Calculated properties

PdNi5 in P-62m by r²SCAN → density of states within about 0.2 eV of the Fermi level 1.359 states/eV per atom, spin polarisation near the Fermi level -80.10 %, shear modulus (Hill average) 72.33 GPa, Young's modulus (Hill average) 193.8 GPa, elastic constant C11 328.8 GPa, elastic constant C12 164.4 GPa
triclinic CdHg$_2$ZnS$_4$ in P1 by Stillinger-Weber (force field) → bulk modulus 68 GPa
tetragonal Pt$_2$P in I4/mcm, keeping the Ni$_2$P lattice by AM05 → computed band gap 0.0 eV
monoclinic Pb$_4$CdTe$_5$ in C2/m, 1.5 GPa by HSE06 → longest distance from Cd to its first shell of neighbours 3.090 Å, change in volume -3.159 %
PbSnSe3 in P4/mbm by HSE06 → computed band gap 0.0 eV
pyrochlore Bi$_2$Sn$_2$O$_7$ by r²SCAN → hole mass (harmonic mean over directions) 3.277 m_e
tetragonal Pd$_5$ZnSb in P4/mmm by BEEF-vdW → energy of formation -0.4 eV per atom
NiTeO in P4/nmm by r²SCAN → density of states within about 0.4 eV of the Fermi level 0.700 states/eV per atom
orthorhombic Ir$_5$Ni in Cmmm, keeping the Co$_5$Ni lattice by HSE06 → computed band gap 0.0 eV
rhombohedral Ga$_2$Al$_2$B$_3$As$_7$ in R3m by r²SCAN → mean electron mass 0.20 electron masses
tetragonal MgHf$_3$N$_4$ in I4/mmm, [001] axis strained uniaxially by +2.25% by r²SCAN → mean transverse strain -0.357 %
orthorhombic MnAl$_2$Ge in Cmcm, opposite spins on successive (001) layers by PBEsol → volume 14 Å³ per atom
cubic perovskite SrSiO$_3$, -1.5% biaxial strain parallel to (001), zero out-of-plane strain by PBEsol → computed smallest direct gap 4.034 eV
A15 Ta$_3$Au in Pm$\bar{3}$n, [110] axis strained uniaxially by +2.4% by PBEsol → density of states within about 0.2 eV of the Fermi level 1.423 states/eV per atom, energy relative to the unstrained cell 3.506 meV/atom, uniaxial stress, positive in tension 3.403 GPa
BaC2 in C2/c by HSE12s → computed smallest direct gap 3.374 eV
monoclinic Cd$_3$Sn$_3$S$_4$Se$_2$ in C2/m by PET-MAD-S 1.6 (machine-learned potential) → bulk modulus 57 GPa
PtRuNi2Al4 in Amm2 by MACE-MPA-0 (machine-learned potential) → volume 13 Å³ per atom
orthorhombic Ca$_2$TiSe$_4$ in Cmmm by r²SCAN → computed band gap 0.6 eV
trigonal PbHgSeTe in P3m1 by PET-OMAD-S (machine-learned potential) → energy of formation -0.1 eV per atom
Tl3PoF in Pm-3m by LDA → longitudinal speed of sound in a polycrystal 2.534 km/s, transverse speed of sound in a polycrystal 1.286 km/s, elastic Debye temperature 142.8 K
monoclinic BaAsTe$_2$F in C2/m, keeping the BaSbTe$_2$F lattice by r²SCAN+D3(BJ) → mean distance to the nearest neighbour 2.626 Å, mean distance from the As site to its 4 nearest neighbours 2.902 Å
monoclinic Mg$_2$Ir$_2$Ga$_3$ in C2/m, (001) in-plane biaxial strain of +1.2% by PET-OMat-S (machine-learned potential) → volume 18 Å³ per atom
TiTe2 in P63/mmc by rev-vdW-DF2 → bulk modulus 33 GPa [experimental value: TiTe2 (1T, CdI2-type trigonal, P-3m1): bulk modulus 28.6 GPa (powder, high-pressure synchrotron XRD)]
trigonal Mg$_2$ZnS$_2$Te in P3m1 by HSE06 → computed band gap 0.0 eV
orthorhombic Zr$_2$NbCo$_2$ in Immm by r²SCAN → elastic Debye temperature 308.8 K
triclinic Rb$_2$Sb$_2$TeSe$_3$ in P1 by r²SCAN → mean electron mass 0.48 electron masses
hexagonal Ti$_5$Ge in P$\bar{6}$2m by OFR2 (remark: doubtful: it includes the strain energy of another functional's geometry) → energy of formation -0.2 eV per atom
rhombohedral Eu$_3$SnZnTe$_5$ in R3m, 0.5 GPa by HSE06 → net moment 2.1 μB per atom
tetragonal Sr$_3$TiSnO$_7$ in I4mm by HSE06 → computed band gap 3.5 eV
tetragonal RbKSc$_2$Sb$_2$O in I4mm by SevenNet-l3i5 (machine-learned potential) → volume 27 Å³ per atom
alpha-WB by CHGNet 0.3.0 (machine-learned potential) → volume 11 Å³ per atom [experimental value: volume 10.27 Å³/atom (diffraction)]
monoclinic InGa$_5$Al$_2$As$_8$ in C2, 1.5 GPa by HSE06 → lattice constant a 8.059 Å, lattice constant b 11.38 Å, lattice constant c 8.061 Å, density 5.016 g/cm³, mean distance to the nearest neighbour 2.450 Å, shortest distance from Ga to its first shell of neighbours 2.420 Å